Computed values

crystal; space group; case; functional; remark; highest optical phonon frequency at Γ [cm-1]; measured
Al1 Cu1 O6 Ti2; #146; biaxially strained by +2.4% in the (0001) plane; r²SCAN+D3(BJ); without LO-TO splitting; 703; -
Au4 Co2 Fe1; #166; -; EAM (force field); without LO-TO splitting; 213; -
As1 Ca1 I1 Sr1; #25; -; PET-OMAD-S (machine-learned potential); without LO-TO splitting; 242; -
L12 FeNi3; -; -; GGA-PBE; without LO-TO splitting; 269; -
Ge4 Si1 Sn1; #156; -2.25% equibiaxial strain in (11-20), other strain components zero; MACE-MPA-0 (machine-learned potential); without LO-TO splitting; 353; -
Hf2SnSiO8; I-4m2; -; GGA-PBEsol; without LO-TO splitting; 943; -
N3 Nb1 Ti1 Zr1; #156; -; PET-OMat-S (machine-learned potential); without LO-TO splitting; 530; -
Hf1 O4 Si1; #65; [010], [100] shear strain component = +3%; GGA-PBEsol; without LO-TO splitting; 852; unstrained Hf1 O4 Si1 (I41/amd): highest zone-centre phonon = 1018 cm⁻¹ (Raman spectroscopy)
CoSc2SnO6; P-6m2; -; MACE-MPA-0 (machine-learned potential); without LO-TO splitting; 635; -
La1 Zn1; #221; -; PET-MAD-S 1.6 (machine-learned potential); without LO-TO splitting; 110; -
α-Mg3Sb2; -; biaxially strained by -3% in the (10-10) plane; GGA-PBEsol; without LO-TO splitting; 252; -
I1 Tl1; -; 2D sheet, both in-plane lattice constants changed by +2%; GGA-PBEsol; without LO-TO splitting; 93; -
rock-salt NaF; -; -; PET-MAD-S 1.6 (machine-learned potential); without LO-TO splitting; 268; highest zone-centre phonon = 250.5 cm⁻¹
LaIrGe3; I4mm; -; MACE-MPA-0 (machine-learned potential); without LO-TO splitting; 245; -
HfCo2; Fd-3m; at 3 GPa; LDA; without LO-TO splitting; 349; -
La1 Na1 O6 Ti2; #38; -; MACE-MPA-0 (machine-learned potential); without LO-TO splitting; 782; -